Calculated properties

Ca6 Pb5 [Ibam] was studied in r2SCAN+rVV10, where its mass per unit volume equals 6.18 g/cm3, its signed distance to the hull of all other phases (positive above) equals 52 meV atom⁻¹, its energy of cohesion equals 3.24 eV atom⁻¹ and its electronic density of states at the Fermi level N(EF) equals 0.40 per eV per atom.
Within r2SCAN+rVV10, Sn1 Te1 Th1 [P4/nmm] is found to have a net spin moment of 0.00 μ_B/atom.
Within DFT-r2SCAN, Cd2Si2As3P [C2] is found to have a volume of 23.2 Å^3/atom.
a La1 O6 Ta2(1 0 1̄) slab [C2/m] was studied in DFT-r2SCAN, where its surface energy σ equals 0.96 J/m^2.
RbHf2(AsO4)3 [R-3c] was studied in DFT-r2SCAN, where its computed VBM–CBM gap equals 5.13 eV.
KSmF4 [Pnma] was studied in DFT-HSE06 (remark: 4f levels left out), where its computed Eg (direct) equals 9.61 eV.
Within derived from HSE06, and from the study of doping limits (r2SCAN, against HSE06's band edges), SrZn2As2 [P-3m1] is found to have a Fermi energy range ΔEF between the two doping limits of 2.05 eV.
Ag8 B8 O31 Po1 Zn16 [Cm] (treated as non-magnetic) was studied in r2SCANh, where its computed VBM–CBM gap equals 0.97 eV.
a Nb4 Ni4 P4 V1(2 3 1) slab [I4/m] (slab: large) was studied in RPBE, where its E_ads(C) from RPBE equals 1.62 eV, its E_ads(O) from RPBE equals -2.03 eV and its ΔE_C* − ΔE_O* (RPBE) equals 3.65 eV.
Within r2SCAN+D4, As2 Bi4 Se3 [P3̄m1] is found to have a bulk elastic modulus of 36 GPa.
Within r2SCAN+rVV10, a Cu2 Ga1 Sr1(0001) slab [R3̄m] is found to have a surface energy σ of 1.00 J/m^2.
Within DFT-r2SCAN, Au2 Ba1 S2 [I4₁/amd] (remark: with most of the surface rearranged) is found to have a proportion of the equilibrium crystal habit covered by {001} faces of 0.0 %.
Ga2 Hg5 Se8 [I4̄m2] was studied in r2SCAN+rVV10, where its heat of formation equals -0.39 eV atom⁻¹.
Ba1 Ge1 O9 Si2 Ti1 [Ama2] was studied in DFT-r2SCAN, where its mass per unit volume equals 3.93 g/cm3, its signed distance to the hull of all other phases (positive above) equals 8 meV atom⁻¹ and its energy of cohesion equals 6.18 eV atom⁻¹.
Mo1 Re2 Ti3 [Cmmm] was studied in DFT-r2SCAN, where its net spin moment equals 0.00 μ_B/atom.
Ge2Sb2Se5 [P-3m1] was studied in r2SCAN+rVV10, where its heat of formation equals -0.23 eV atom⁻¹.
Within r2SCANh, Ag16 Se32 Si7 Ti1 Zn8 [I4̄] is found to have a mass per unit volume of 5.37 g/cm3 and a signed distance to the hull of all other phases (positive above) of 10 meV atom⁻¹.
Within DFT-r2SCAN, As1 S1 Ti2 [P6̄m2] is found to have a volume of 16.4 Å^3/atom.
Interstitial H in MgHgSn2P4 [I-4] was studied in the study of a defect in DD-RSH-CAM (with r2SCAN+rVV10's lattice and size correction), where its formation energy of interstitial H⁺ with the Fermi level at the valence band maximum (DD-RSH-CAM, H₂ gas reference) equals 0.28 eV.
Within DFT-r2SCAN, YAl [Cmcm] is found to have an elongation of the equilibrium crystal shape of 1, a flatness of the equilibrium crystal habit of 1.323, a surface area fraction of the dominant form on the equilibrium crystal shape of 48 %, an area-averaged γ of the equilibrium crystal shape (ECS) of 1.06 J/m^2, a nanoparticle formation energy (size 5 nm) of -0.241 eV atom⁻¹ and an equilibrium morphology sphericity of 0.89.
Within DFT-r2SCAN, a B2 Hf1 Ru1(1 0 1) slab [Pnma] is found to have a vacuum work function of 3.31 eV.
Ba2 S8 Sn3 [C2/m] was studied in DFT-r2SCAN, where its net spin moment equals 0.00 μ_B/atom.
Within DFT-r2SCAN, L12 HoAl₃ is found to have a volume of 18.8 Å^3/atom. When HoAl3 (R-3m) is measured, the volume is 18.98 Å³/atom (diffraction).
La3SbO [Pm-3m] was studied in r2SCAN+rVV10, where its mass per unit volume equals 7.31 g/cm3, its signed distance to the hull of all other phases (positive above) equals 105 meV atom⁻¹, its energy of cohesion equals 5.45 eV atom⁻¹ and its electronic density of states at the Fermi level N(EF) equals 0.98 per eV per atom.
Within the study of doping limits (r2SCAN+rVV10, against HSE06's band edges), spinel MgSc2Se4 [Fd-3m] is found to have an n-type doping limit below the conduction band minimum of -0.23 eV, a p-type pinning energy relative to the VBM of -0.04 eV and a minimum of the electron and hole doping limits of -0.23 eV.
Bi7 O24 Pr1 Zr6 [P1] was studied in HSE06 with spin-orbit coupling where it matters, over all directions (remark: without spin-orbit coupling), where its electron band mass equals 0.67 m_0.
Within DFT-r2SCAN, Ba1 Bi3 K2 O9 [P3̄m1] is found to have a mass per unit volume of 7.16 g/cm3, a signed distance to the hull of all other phases (positive above) of 2 meV atom⁻¹, an energy of cohesion of 3.94 eV atom⁻¹ and an electronic density of states at the Fermi level N(EF) of 0.05 per eV per atom.
Within r2SCAN+rVV10, Pb3 Se1 Te2 [P3̄m1] is found to have a bulk elastic modulus of 48 GPa.
Within DFT-r2SCAN, Ge2 Li5 Zn2 [P3̄m1] is found to have a mass per unit volume of 4.03 g/cm3, a signed distance to the hull of all other phases (positive above) of 4 meV atom⁻¹, an energy of cohesion of 2.44 eV atom⁻¹ and an electronic density of states at the Fermi level N(EF) of 0.13 per eV per atom.
Within DFT-r2SCAN, Ga1 Ti1 Zn2 [P4/mmm] is found to have a mass per unit volume of 7.04 g/cm3, a signed distance to the hull of all other phases (positive above) of -28 meV atom⁻¹, an energy of cohesion of 2.99 eV atom⁻¹ and an electronic density of states at the Fermi level N(EF) of 0.34 per eV per atom.
ordered Mo₃Ge₀.₂₅Si₀.₇₅ [Pmmm] was studied in DFT-r2SCAN, where its shear elastic modulus equals 138 GPa and its Young's modulus (Y) equals 352 GPa.
Within DFT-r2SCAN, an interstitial Fe atom in Sn5 Sr3 [Cmcm] is found to have a relaxation volume of one Fe interstitial of 27.8 Å³ and a change in total magnetic moment of the cell on adding one Fe atom of 2.21 Bohr magnetons.